r²SCAN+rVV10, for the best-conducting or the mean polarisation run on RbW4S8 (P-1, triclinic), wavelength: 633, thickness: 10 finished: lowest plasmon excitation energy (polarization-averaged or polarized along the best-conducting direction) = 0.69 eV, threshold energy for interband transitions to give ε″ = 1 (most conductive or averaged polarisation) = 0.66 eV
r²SCAN run on Sc4N3S (R-3m, rhombohedral) finished: phonon-limited resistivity at 300 K along the most conductive direction (r2SCAN) = 13.58 μΩ·cm, ρ_max/ρ_min over crystal directions in r2SCAN = 8.8, phonon-limited resistivity at 77 K from the Ziman formula (r2SCAN) = 0.69 μΩ·cm, phonon-limited temperature coefficient of resistivity α (300 K) = 0.50 % per K, electron transport lifetime τtr at 300 K (Drude model, r2SCAN) = 22.4 fs, r2SCAN plasma frequency = 3.37 eV
linear response in PBEsol run on rock-salt yttrium monosulphide (Fm-3m, cubic) finished: electron-phonon coupling constant = 0.59
r²SCAN run on La4Pb3 (I-43d, cubic) finished: volumetric mass density = 7.99 g/cm3, energy above the convex hull of competing phases = -33 meV per atom, cohesive energy per atom = 4.30 eV per atom, N(EF) = 0.05 per eV per atom
GGA-PBE run on Ti2NbAlB4 (Pmm2) finished: volumetric mass density = 5.07 g/cm3, energy above the convex hull of competing phases = 98 meV per atom, cohesive energy per atom = 6.54 eV per atom, N(EF) = 0.57 per eV per atom
r²SCAN+D4 run on Nb2O4(TeO3) (C2, monoclinic) finished: energy above the convex hull of competing phases = 48 meV per atom
r²SCAN run on PbCuScS3 (C2/m, monoclinic) finished: volumetric mass density = 5.31 g/cm3, energy above the convex hull of competing phases = 43 meV per atom, cohesive energy per atom = 4.44 eV per atom
HSE run on Na2MgSiO4 (Pc, monoclinic) finished: calculated smallest valence-to-conduction band separation at the same k-point = 5.75 eV
DD-r²SCANH with spin-orbit coupling run on Bi2TaNbO8 (C2, monoclinic) finished: DD-r²SCANH Eg(min. direct) − Eg(fundamental) = 0.08 eV
GGA-PBEsol run on BaMgGe2 (Pnma, orthorhombic) finished: volumetric mass density = 5.06 g/cm3, N(EF) = 0.23 per eV per atom
r²SCAN run on BaCrS3 (P63/mmc, hexagonal) finished: attenuation length at a wavelength of 30.4 nm from time-dependent DFT = 95.3 nm, attenuation length at a wavelength of 58.4 nm from time-dependent DFT = 6.5 nm, TD-DFT reflectivity R at λ = 30.4 nm = 0.42 %, TD-DFT reflectivity R at λ = 58.4 nm = 23.4 %, attenuation length at λ = 30.4 nm normalized to its value at λ = 58.4 nm = 14.6
r²SCAN run on CaTiGeO5 (Cc, monoclinic) finished: volumetric mass density = 4.12 g/cm3, energy above the convex hull of competing phases = -16 meV per atom, cohesive energy per atom = 5.97 eV per atom
HSE run on Cs2KAsCl6 (Fm-3m) finished: calculated smallest valence-to-conduction band separation at the same k-point = 4.32 eV
GGA-PBEsol run on LiNi2Be (Fm-3m, cubic) finished: phonon-limited electrical resistivity at 300 K in the lowest-resistivity direction = 4.79 μΩ·cm, maximum-to-minimum directional resistivity ratio = 1.00, phonon contribution to the electrical resistivity at 77 K (Ziman formula) = 0.56 μΩ·cm, phonon-limited temperature coefficient of resistivity α (300 K) = 0.41 % per K, electron mean free time in the Drude model at 300 K = 30.1 fs, ħω_p (PBEsol) = 5.82 eV
GGA-PBEsol run on Ba3PdN (Cmcm, orthorhombic) finished: calculated E_gap = 0.00 eV
r²SCAN+rVV10 run on defect chalcopyrite magnesium gallium selenide finished: volume = 25.1 Å^3/atom
r²SCAN+rVV10 run on CuAu-type NaBi finished: width of the transparency window above the lowest plasmon = 0.28 eV, width of the photon-energy interval showing hyperbolic behaviour = 2.08 eV, CIELAB chroma C*ab = 1, CIELAB L* = 88, a* (redness/greenness) = 0.00, colour coordinate b* = -1
GGA-PBEsol run on PaN (Fm-3m) finished: phonon-limited temperature coefficient of resistivity α (300 K) = 0.40 % per K
HSE run on MgSbO(BO3) (Pnma, orthorhombic) (remark: without LO-TO splitting) finished: highest Γ-point phonon frequency = 1396 1/cm
r²SCAN+rVV10 run on CsTlBi2S4 (R-3m, rhombohedral) finished: total (electronic + ionic) dielectric constant = 56.6
HSE run on K3Be2F7 (C2221, orthorhombic) finished: calculated smallest valence-to-conduction band separation at the same k-point = 9.27 eV
LDA run on RbAgTa2O6 (Fm-3m) (remark: without LO-TO splitting) finished: highest Γ-point phonon frequency = 940 1/cm
HSE run on orthorhombic perovskite rubidium niobate finished: formation enthalpy = -2.51 eV per atom
r²SCAN+rVV10 run on wadeite-type potassium tetrasilicate finished: volume = 11.9 Å^3/atom; vs lab value: volume = 12.00 Å³/atom (diffraction)
r²SCAN+rVV10 run on Tl2BiClF4 (P4/mmm, tetragonal) finished: magnetic moment per atom = 0.00 μ_B/atom
r²SCAN run on HgCd(SeCN)4 (I-4) finished: volume = 22.9 Å^3/atom; vs lab value: volume = 21.87 Å³/atom (291 K, diffraction)
DD-r²SCANH with spin-orbit coupling run on rhombohedral caesium germanium chloride finished: DD-r²SCANH Eg(min. direct) − Eg(fundamental) = 0.00 eV
r²SCAN run on Ti2NbIn (Fm-3m, cubic) finished: maximum magnetic moment on an individual atom = 0.58 Bohr magnetons, spontaneous magnetization = 0.00 T, abs((N_↑ − N_↓)/(N_↑ + N_↓)) at EF = 0.0 %, energetic preference for ferromagnetism over the lowest-lying alternative ordering = -6 meV per magnetic atom
r²SCAN+rVV10 run on CsAl2S3Br (C2) (remark: without LO-TO splitting) finished: highest Γ-point phonon frequency = 552 1/cm
r²SCAN run on TaPt3 (Pm-3m, cubic) (remark: the magnetic order is undecided) finished: magnetic moment per atom = 0.00 μ_B/atom
GGA-PBE run on NbCO4 (Cmm2, orthorhombic) finished: volume = 15.9 Å^3/atom
r²SCAN run on LiAl7Si2N10 (Pca21, orthorhombic) finished: calculated E_gap = 3.94 eV